Calculated properties

In4SbBi3 in P-43m, no. 215 by r2SCAN meta-GGA (remark: without LO-TO splitting) -> highest zone-center phonon frequency 159 cm-1
In2PSb in Pmn21 by DFT (PBEsol) (remark: without LO-TO splitting) -> highest zone-center phonon frequency 304 cm-1
HfPtNiSi2 in I-4m2, no. 119 by HSE12 (remark: without LO-TO splitting) -> highest zone-center phonon frequency 532 cm-1
GaAl2N3 in P-3m1, at 4 GPa by DFT (PBEsol) (remark: without LO-TO splitting) -> highest zone-center phonon frequency 776 cm-1
GaAl5PAs5 in P3m1, no. 156 by GFN1-xTB (tight binding) (remark: without LO-TO splitting) -> highest zone-center phonon frequency 416 cm-1
TeAsCl in P63mc, no. 186, ε = +2.4% along [1-100], all other strain components zero by HSE06+D3 (remark: without LO-TO splitting) -> highest zone-center phonon frequency 262 cm-1
BiCrO3 (bismuth chromite) in R-3c, no. 167 by r2SCAN meta-GGA (remark: not the ground state; without LO-TO splitting) -> highest zone-center phonon frequency 691 cm-1
Ti3Al5 in Pmmm, no. 47 by r2SCAN meta-GGA (remark: without LO-TO splitting) -> highest zone-center phonon frequency 363 cm-1
27R-SiC in R3m, -1.5% uniaxial strain along [1-100] by r2SCAN meta-GGA (remark: without LO-TO splitting) -> highest zone-center phonon frequency 970 cm-1; vs experiment: unstrained SiC (3-layer polytype, F-43m): highest zone-centre phonon = 795 cm⁻¹ (Raman)
wurtzite boron monophosphide in P63mc, no. 186, +2.25% (11-20) biaxial strain, out-of-plane dimension fixed by PET-OMAD-S (machine-learned potential) (remark: without LO-TO splitting) -> highest zone-center phonon frequency 765 cm-1; vs experiment: unstrained BP (zinc blende, F-43m): highest zone-centre phonon = 794 cm⁻¹ (300 K, Raman scattering)
Pb4Zn2Se3Te3 in Cm, no. 8 by DFT (PBEsol) (remark: without LO-TO splitting) -> highest zone-center phonon frequency 221 cm-1
CuC4N2H4Cl2 in C2/m, at 6 GPa by r²SCAN+D3(BJ) (remark: without LO-TO splitting) -> highest zone-center phonon frequency 3275 cm-1
Ti2Cr in Cmcm, -0.5% biaxial strain in the (001) plane by SevenNet-l3i5 (machine-learned potential) (remark: without LO-TO splitting) -> highest zone-center phonon frequency 256 cm-1
Sr3VPO8 in R3m, no. 160 by HSE06 hybrid DFT (remark: without LO-TO splitting) -> highest zone-center phonon frequency 1055 cm-1
HfVF6 in Fm-3m, no. 225 by r2SCAN meta-GGA (remark: without LO-TO splitting) -> highest zone-center phonon frequency 653 cm-1
Ga2AsSb in Pmn21, no. 31 by r2SCAN meta-GGA (remark: without LO-TO splitting) -> highest zone-center phonon frequency 257 cm-1